DFT results

DFT (PBEsol) predicts that V3Ta5 (P4/mmm) ((001) plane strained biaxially by +2%) has a DOS within ~0.2 eV of EF of 1.612 states/eV per atom and an average of the two in-plane principal stresses (tension taken as positive) of 4.872 GPa.
HSE06+D3 predicts that SiIBr2 (C2/m) (in the GeIBr2 lattice) has a computed energy band gap of 4.48 eV.
HSE06+D3 predicts that Ca2Al2Te5 (P-3m1) ((0001) plane strained biaxially by -0.8%) has a computed energy band gap of 1.13 eV.
DFT (LDA) gives Hf2Co6C (Fm-3m) (ferromagnetic) a magnetic moment per atom of 0.18 μB per atom.
rVV10 predicts that SbB4N5 (I-4) has an effective mass of electrons of 0.61 m₀.
MACE-MPA-0 (machine-learned potential) gives ordered Hg0.4Mg0.6Se0.8Te0.2 (Imm2) a polycrystalline shear modulus in the Voigt-Reuss-Hill approximation of 15.17 GPa, a Hill-averaged Young's modulus of 40.38 GPa, a ν (Hill average) of 0.331, an isotropic aggregate VP of 3.433 km/s, a vt (polycrystal) of 1.727 km/s and a Debye temperature ΘD from the average sound velocity of 185.7 K.
Measurements on unstrained Fe3Ga (Pm-3m) find a volume of 12.67 Å³/atom (diffraction). r2SCAN+rVV10 gives L12 Fe3Ga (-2.25% uniaxial deformation along [111]) an atomic volume of 11.8 A^3/atom.
TM predicts that In2S2Te (Immm) has an E_form of -0.44 eV per atom.
Experimentally, Ni3Al (Pm-3m) has a formation enthalpy of -160 kJ/mol, or -0.42 eV per atom (give or take 0.017, at room temperature, by solution calorimetry). DFT (r2SCAN) gives D022-type trinickel aluminide an E_form of -0.39 eV per atom.
DFT (r2SCAN) predicts that Al5Sb3Se3 (Pmm2) (uniaxially strained by +2.4% along [010], zero transverse strain) has a reciprocal of the direction-averaged inverse hole effective mass of 0.283 m₀, an energy difference ΔE with respect to the unstrained lattice of 4.200 meV per atom and a uniaxial stress σ (positive in tension) of 1.941 GPa.
vdW-DF-cx predicts that TaPt3 (I4/mmm) has a DOS within ~0.2 eV of EF of 0.343 states/eV per atom.
DFT (r2SCAN) gives LiAuH2 (R-3m) a reciprocal of the direction-averaged inverse hole effective mass of 0.133 m₀.
PET-OMAD-S (machine-learned potential) predicts that Ba4SbI5 (Immm) has a polycrystalline shear modulus in the Voigt-Reuss-Hill approximation of 8.61 GPa, a Hill-averaged Young's modulus of 22.02 GPa, a ν (Hill average) of 0.278, an isotropic aggregate VP of 2.461 km/s, a vt (polycrystal) of 1.364 km/s and a Debye temperature ΘD from the average sound velocity of 125.5 K.
rev-vdW-DF2 gives corundum-type Mg4Ta2O9 (P-3c1) ((11-20) plane strained biaxially by +2%) a computed energy band gap of 4.34 eV.
DFT (r2SCAN) gives TlSb2 (P6/mmm) (in the TlBi2 lattice) a nearest-neighbor distance averaged over all atoms of 3.339 angstrom and an average Sb-site bond length (11 nearest neighbors) of 3.546 angstrom.
hybrid DFT (HSE06) predicts that AlB2-type TaB2 (P6/mmm) (-1% uniaxial strain along [0001]) has a DOS within ~0.2 eV of EF of 0.274 states/eV per atom and a Fermi-surface average of vF of 10.59 10⁵ m/s.